| Crystal | Symmetry | System | Theory | Remark | Result | observed |
|---|---|---|---|---|---|---|
| NbRh | P2/m, #10 | - | DFT-r2SCAN | - | cell volume per atom 16 Å^3/atom | NbRh (P4/mmm): volume 15.38 Å³/atom (diffraction) |
| wurtzite GaP | - | (11-20) biaxial strain, ε = +1.5% | MS-B86bl | - | cell volume per atom 21 Å^3/atom | unstrained GaP (F-43m): volume 20.24 Å³/atom (diffraction) |
| MgAl2SnO6 | R3, #146 | - | r2SCAN+D3(BJ)-ATM | - | calculated Eg (direct) 4.206 eV | - |
| GeSb2Se2Te2 | R-3m, #166 | +2% equibiaxial strain in (10-10), other strain components zero | PET-OMat-S (machine-learned potential) | without LO-TO splitting | maximum zone-center phonon frequency (no LO-TO splitting) 172 cm⁻¹ | - |
| Bi2GeO5 | Cmc21 | +3% biaxial strain in the (001) plane | HISS | - | calculated band-gap energy 4.5 eV | Bi2GeO5 (orthorhombic, Cmc21): optical gap 3.35 eV (powder, nanostructure, from absorption edge near 370 nm, nanosheet microflowers, UV-vis diffuse reflectance) |
| Mg2Zn3S3Te2 | R3m | +2% uniaxial strain along [1-100] | PET-OMat-S (machine-learned potential) | - | lowest optical-branch frequency at the BZ center (negative for an imaginary mode) 25.87 cm⁻¹ | - |
| BaLaAl2Ge2 | P-3m1, #164 | - | DFT-r2SCAN | - | ΔEf -0.7 eV/atom | - |
| InGa4P2Bi3 | R3m | - | DFT-HSE06 | - | ΔEf -0.1 eV/atom | - |